{"compound": "HfZrAlN₃", "space_group": "P3m1", "method": "GGA-PBE", "formation energy [eV per atom]": -1.46}
{"compound": "Ni3Fe", "space_group": "R-3m", "system": "-3.6% uniaxial strain along [0001]", "method": "GGA-PBEsol", "average volume per atom [A^3/atom]": 10.4, "measured": "unstrained Ni3Fe (Pm-3m): volume = 11.14 Å³/atom (diffraction)"}
{"compound": "TaVN₂", "space_group": "P3m1", "method": "r²SCAN", "DOS within ~0.2 eV of EF [states/eV per atom]": 0.350, "⟨vF⟩ [10⁵ m/s]": 2.826}
{"compound": "FePd", "space_group": "Pm-3m", "method": "WC", "remark": "not the ground state", "DOS within ~0.2 eV of EF [states/eV per atom]": 1.472, "⟨vF⟩ [10⁵ m/s]": 2.782, "spin polarisation near the Fermi level [%]": -82.50, "maximum site-projected spin moment [μ_B]": 3.092, "measured": "FePd (CuAuI type, P4/mmm): ordered moment = 2.85 μB (for Fe)"}